Task: estimate the optB88-vdW result for WTiS2Te2 (P-6m2).
Answer: E_f -0.66 eV/atom

Task: estimate the PBEsol result for Sr2HfRuO6 (I4/m) (remark: doubtful: it includes the strain energy of another functional's geometry).
Answer: E_f -2.68 eV/atom

Q: What does PBE give for NbWV2O8 (Imm2) (remark: doubtful: it includes the strain energy of another functional's geometry)?
A: The E_f is -2.30 eV/atom.

Q: What does rev-vdW-DF2 give for Sn2CdO3 (Cmme)?
A: The E_f is -1.23 eV/atom.

Task: estimate the rev-vdW-DF2 result for CdGe2SiTe5 (P3m1).
Answer: E_f -0.04 eV/atom

Q: What does r2SCAN give for Cs6S2ICl (P-6m2)?
A: The E_f is -1.41 eV/atom.

Q: What does SevenNet-l3i5+D3(BJ) (machine-learned potential) give for ScIn2GaO6 (R3)?
A: The E_f is -2.18 eV/atom.

Q: What does PBEsol give for SiO2 (Cc)?
A: The E_f is -2.88 eV/atom.
In experiments on it, the formation enthalpy is -907.4 kJ/mol, or -3.135 eV/atom (298.15 K, assessed thermochemical data).

Q: What does MACE-MPA-0 (machine-learned potential) give for CdSnO2 (I4mm)?
A: The E_f is -1.29 eV/atom.

Task: estimate the BLYP result for Mo4CP2 (P-62m) (remark: doubtful: it includes the strain energy of another functional's geometry).
Answer: E_f -0.25 eV/atom

Task: estimate the r2SCAN+rVV10 result for CaLa2HfO6 (P21/c) (remark: doubtful: it includes the strain energy of another functional's geometry).
Answer: E_f -3.82 eV/atom

Q: What does r2SCAN give for InAlN2 (Cm) (remark: doubtful: it includes the strain energy of another functional's geometry)?
A: The E_f is -0.78 eV/atom.

Task: estimate the SevenNet-l3i5 (machine-learned potential) result for TiCd2 (P63/mmc).
Answer: E_f 0.17 eV/atom

Q: What does r2SCAN give for MgCu2Se2 (P-4m2)?
A: The E_f is -0.58 eV/atom.

Task: estimate the PBE result for Ga3PAs2 (P3m1).
Answer: E_f -0.36 eV/atom

Q: What does LDA give for CoNi (R-3m) (remark: doubtful: it includes the strain energy of another functional's geometry)?
A: The E_f is 0.01 eV/atom.

Q: What does PBE give for In4AsSb3 (Amm2) (remark: doubtful: it includes the strain energy of another functional's geometry)?
A: The E_f is -0.13 eV/atom.

Task: estimate the PET-OMat-S (machine-learned potential) result for V2PBr (Amm2) (remark: doubtful).
Answer: E_f -0.39 eV/atom

Q: What does r2SCAN give for Y5Si3Ge (P63/mcm)?
A: The E_f is -0.76 eV/atom.

Q: What does PBEsol give for Ag2FeGeTe4 (I-42m) (remark: not the ground state)?
A: The E_f is 0.22 eV/atom.
In the lab, Ag2FeGeTe4 (phase not stated) shows a formation enthalpy of -166.6 kJ/mol (298 K, EMF).

Q: What does PBEsol give for HfTa3Si4 (Pm) (remark: doubtful: it includes the strain energy of another functional's geometry)?
A: The E_f is -0.57 eV/atom.

Q: What does PBE+U give for Fe3NiCr2O8 (C2/m)?
A: The E_f is -1.88 eV/atom.

Task: estimate the PBE result for WMoSiN (Pmm2).
Answer: E_f -0.11 eV/atom

Task: estimate the PBE result for InAl2Bi3 (P3m1).
Answer: E_f 0.04 eV/atom